Simulation summary

1. Ba2LaTaO6 (space group Pmm2): MS2 volume 17.9 Å³ per atom
2. AgLa₂P₂O (space group No. 12): SevenNet-0 (machine-learned potential) volume 21.4 Å³ per atom
3. CoAlF₆ (space group No. 148): PET-OMat-S (machine-learned potential) volume 11.9 Å³ per atom
4. SnZrS₄ (space group No. 115), uniaxially strained by -2% along [001]: DFT-r2SCAN volume 23.6 Å³ per atom
5. InSeBr (space group No. 156): rev-vdW-DF2 volume 28.5 Å³ per atom
6. Ga₄AlNP₄ (space group No. 1), ε_biax = -1.6% in the (001) plane: DFT-r2SCAN volume 17.7 Å³ per atom
7. Ti2V3Mo (space group R-3m): DFT-r2SCAN volume 15.2 Å³ per atom
8. NiAs-type MgTe, ε_biax = +3% in the (0001) plane: DFT-PBEsol volume 26.9 Å³ per atom [lab value: unstrained MgTe (P63mc): volume 33.00 Å³/atom (diffraction)]
9. ScCuS₂ (space group No. 122): PET-OMAD-S (machine-learned potential) volume 20.2 Å³ per atom [lab value: ScCuS2 (P3m1): volume 18.40 Å³/atom (diffraction)]
10. GaNi₇As₂ (space group No. 139): DFT-r2SCAN volume 12.3 Å³ per atom
11. C₁₄H₁₄F₂N₂OZn (space group No. 2): r2SCAN+D3(BJ) volume 9.2 Å³ per atom
12. C₂₄H₁₈N₆ (space group No. 2), at a pressure of 1 GPa: r2SCAN+rVV10 volume 8.9 Å³ per atom [lab value: C24H18N6 (P-1) at ambient pressure: volume 10.20 Å³/atom (298 K, diffraction)]